Q: What does SevenNet-0 (machine-learned potential) give for Zn4P2S [P4/mmm, No. 123]?
A: The average volume per atom is 18.5 Å^3/atom.

Q: What does rev-vdW-DF2 give for PbSSe4 [Pmn2_1, No. 31]?
A: The average volume per atom is 26.2 Å^3/atom.

Task: estimate the PET-OMat-S+D3(BJ) (machine-learned potential) result for Sn5Ge6Si3 [R3m, No. 160] ((0001) in-plane biaxial strain of -0.5%).
Answer: average volume per atom 26.3 Å^3/atom

Q: What does GGA-PBEsol give for Ni5Ge3 [C2/c, No. 15] ((100) in-plane biaxial strain of -3%)?
A: The average volume per atom is 11.7 Å^3/atom.

Q: What does MACE-MPA-0 (machine-learned potential) give for GeSi3O8 [C2] (-1.6% biaxial strain in the (001) plane)?
A: The average volume per atom is 15.2 Å^3/atom.

Q: What does DFT-LDA give for CoNiSi2 [P4/mmm, No. 123] ((100) in-plane biaxial strain of -2.4%)?
A: The average volume per atom is 10.4 Å^3/atom.

Task: estimate the GGA-PBEsol result for α-Ta5Si3 [I4/mcm] (+0.5% biaxial strain in the (110) plane).
Answer: average volume per atom 15.8 Å^3/atom
Experiment gives unstrained Ta5Si3 (I4/mcm) a volume of 15.44 Å³/atom (diffraction).

Q: What does GGA-PBE give for ordered Ge0.5Si0.5O2 [Ima2, No. 46] (3 GPa)?
A: The average volume per atom is 16.1 Å^3/atom.

Task: estimate the GFN1-xTB (tight binding) result for GeBi4Te7 [P-3m1, No. 164].
Answer: average volume per atom 28.9 Å^3/atom

Task: estimate the r²SCAN result for Sr2SnTiO6 [Fm-3m, No. 225].
Answer: average volume per atom 12.7 Å^3/atom

Task: estimate the DFT-LDA result for hcp Sc [P63/mmc].
Answer: average volume per atom 22.5 Å^3/atom
Experimentally, Sc (P63/mmc) has a volume of 24.81 Å³/atom (diffraction).

Task: estimate the r²SCAN+rVV10 result for Li12Ga4SO11 [Amm2, No. 38].
Answer: average volume per atom 10.6 Å^3/atom

Task: estimate the SevenNet-0 (machine-learned potential) result for BeAl [P-6m2, No. 187] (6 GPa).
Answer: average volume per atom 12.2 Å^3/atom

Task: estimate the GGA-PBE result for LaCeH6 [R-3m] (+1.5% biaxial strain in the (11-20) plane).
Answer: average volume per atom 10.7 Å^3/atom

Task: estimate the PET-MAD-S 1.6 (machine-learned potential) result for CuScO2 [P4/mmm, No. 123] (12 GPa).
Answer: average volume per atom 9.7 Å^3/atom
In experiments on CuScO2 (P63/mmc) at ambient pressure, the volume is 12.77 Å³/atom (50 K, diffraction).

Q: What does PET-MAD-S 1.6 (machine-learned potential) give for wurtzite GaAs?
A: The average volume per atom is 22.8 Å^3/atom.
When GaAs (F-43m) is measured, the volume is 22.59 Å³/atom (diffraction).

Task: estimate the PET-OMAD-S (machine-learned potential) result for GaSb-I.
Answer: average volume per atom 28.5 Å^3/atom

Task: estimate the rigid-ion Morse (force field) result for ordered Mg0.5Zn0.5O [Cm, No. 8] ((010) in-plane biaxial strain of +2%).
Answer: average volume per atom 12.0 Å^3/atom

Q: What does r²SCAN+D3(BJ)-ATM give for LuSc2AlN4 [I4/mmm, No. 139] (6 GPa)?
A: The average volume per atom is 10.9 Å^3/atom.

Q: What does GFN1-xTB (tight binding) give for ordered Ga0.8Al0.2As [I-4, No. 82]?
A: The average volume per atom is 23.5 Å^3/atom.

Task: estimate the EAM (force field) result for Co3Ag2Cu [P3m1] (+1.6% biaxial strain in the (0001) plane).
Answer: average volume per atom 13.7 Å^3/atom

Task: estimate the r²SCAN result for V2NbN3 [P-6, No. 174] ((0001) in-plane biaxial strain of +1.5%).
Answer: average volume per atom 10.3 Å^3/atom

Q: What does PET-OMat-S (machine-learned potential) give for ordered Rb0.5Li0.5Te0.25Se0.75 [P3m1, No. 156] (0.5 GPa)?
A: The average volume per atom is 31.8 Å^3/atom.

Task: estimate the GGA-PBEsol result for Ga3Al2InN3P3 [P31m, No. 157] ((11-20) in-plane biaxial strain of -1.5%).
Answer: average volume per atom 15.5 Å^3/atom

Task: estimate the MACE-MPA-0+D3(BJ) (machine-learned potential) result for WMoS3Se [P3m1] (-3% biaxial strain in the (0001) plane).
Answer: average volume per atom 17.7 Å^3/atom

Task: estimate the GGA-PBEsol result for SiGe5Sb8 [Pm].
Answer: average volume per atom 29.6 Å^3/atom

Task: estimate the GFN1-xTB (tight binding) result for ordered Ga0.625Al0.375As [P3m1, No. 156] (ordered, space group P3m1, 25% unlike pairs).
Answer: average volume per atom 23.1 Å^3/atom

Q: What does r²SCAN+D3(BJ) give for Cu2SeBr2 [Pmmm]?
A: The average volume per atom is 26.3 Å^3/atom.

Task: estimate the PBE+D3(BJ) result for CdPTe3 [C2/m, No. 12] (-2.25% uniaxial strain parallel to [100]).
Answer: average volume per atom 29.6 Å^3/atom

Q: What does CHGNet 0.3.0+D3(BJ) (machine-learned potential) give for ordered In4Ge0.5Si0.5O8 [P-1, No. 2] (6 GPa)?
A: The average volume per atom is 12.5 Å^3/atom.

Q: What does GGA-PBEsol give for ordered Ba0.5Ca0.5AuSi [Pmm2, No. 25] (-3% uniaxial strain parallel to [001])?
A: The average volume per atom is 24.1 Å^3/atom.

Q: What does GGA-PBE give for A15 V3Ge [Pm-3n]?
A: The average volume per atom is 13.5 Å^3/atom.
When V3Ge (Pm-3n) is measured, the volume is 13.61 Å³/atom (diffraction).